Formula & Space group & System & observed & Method & Atomic volume [Å³/atom] \\
\hline
Zr3C2 & P6_3/mmc & - & - & MACE-MPA-0 (machine-learned potential) & 16 \\
TaVO5 & Cm & uniaxially strained by +4.5% along [100] & unstrained TaVO5 (Pnma): volume = 16.19 Å³/atom (diffraction) & PET-OMAD-S (machine-learned potential) & 13 \\
Sn3SiGe4 & Amm2 & uniaxially strained by -0.8% along [001] & - & DFT-PBE & 28 \\
Sn3SiO8 & C2/m & - & - & CHGNet 0.3.0 (machine-learned potential) & 11 \\
CdZn2Te3 & Imm2 & - & - & MACE-MPA-0 (machine-learned potential) & 32 \\
ScAg2Cd & Fm-3m & - & - & DFT-r2SCAN & 19 \\
calcite-type indium borate & R-3c & - & volume = 10.36 Å³/atom (296 K, diffraction) & MS2 & 10 \\
Sn2S3Se & P3m1 & - & - & SevenNet-l3i5+D3(BJ) (machine-learned potential) & 24 \\
cubic perovskite thallium cadmium chloride & - & - & TlCdCl3 (Pnma): volume = 26.44 Å³/atom (diffraction) & DFT-PBE & 29 \\
Fe3Co10Mn & P3m1 & - & - & DFT-PBEsol & 10 \\
Cu2MnGaTe4 & I-4 & -0.8% biaxial strain in the (001) plane & - & DFT-PBEsol & 26 \\
YAlN2 & P3m1 & - & - & LAK & 15 \\
CaPbTi2O6 & P4mm & uniaxially strained by -1.2% along [110] & - & DFT-PBEsol & 12 \\
SrPb3S2Se2 & R-3m & - & - & DFT-PBEsol & 27 \\
Ti3PtSi4 & Pm & -4.5% uniaxial strain along [001] & - & MACE-MPA-0 (machine-learned potential) & 14 \\
SnSiO4 & P2_1/c & - & - & rigid-ion Morse (force field) & 10 \\
PdCo2B & Pnma & - & - & MACE-MPA-0 (machine-learned potential) & 11 \\
orthorhombic tungsten diphosphide & - & uniaxially strained by -1% along [010] & unstrained WP2 (Cmc21): volume = 14.64 Å³/atom (diffraction) & DFT-PBE & 15 \\
rock-salt nickel oxide & - & pressurized to 15 GPa & NiO (Fm-3m) at ambient pressure: volume = 9.08 Å³/atom (diffraction) & rigid-ion Morse (force field) & 9 \\
Sc4AlN5 & R-3m & +3% equibiaxial strain in (0001) & - & MACE-MPA-0+D3(BJ) (machine-learned potential) & 11 \\
Ru5Co & P-6m2 & - & - & DFT-PBEsol & 13 \\
HZO & P2_1/m & -0.8% equibiaxial strain in (001) & - & DFT-PBEsol & 11 \\
Ta2NbVGe2 & P3m1 & - & - & DFT-PBE & 18 \\
K3NaTe2O6 & P-3 & - & - & DFT-PBEsol & 18 \\
Hf5C2N3 & R-3m & -3% biaxial strain in the (0001) plane & - & DFT-PBE & 12 \\
GaScO3 & R3c & - & - & MACE-MPA-0+D3(BJ) (machine-learned potential) & 11 \\
HfTi3N2 & Amm2 & uniaxially strained by +1% along [010] & - & RPBE & 14 \\
fluorite-type cobalt disilicide & - & - & volume = 12.87 Å³/atom (diffraction) & DFT-r2SCAN & 13 \\
TaZrGe2 & Cmmm & at 5 GPa & - & DFT-PBE & 17 \\
Cs2AgGaF6 & Fm-3m & - & - & PET-OMAD-S (machine-learned potential) & 17 \\
Cd5Se2Te3 & R3m & - & - & PET-OMAD-S (machine-learned potential) & 32 \\
CoPtGeSi & Pmn21 & - & - & MACE-MPA-0 (machine-learned potential) & 14 \\